First-principles data

formula	symmetry	experiment	method	volume [Å³/atom]
HfZr2SiO8	P-4m2	-	DFT (PBEsol)	11
lithium metaniobate (LiNbO3)	C2/m	LiNbO3 (R3c): volume = 10.62 Å³/atom (300 K, diffraction)	CHGNet 0.3.0+D3(BJ) (machine-learned potential)	12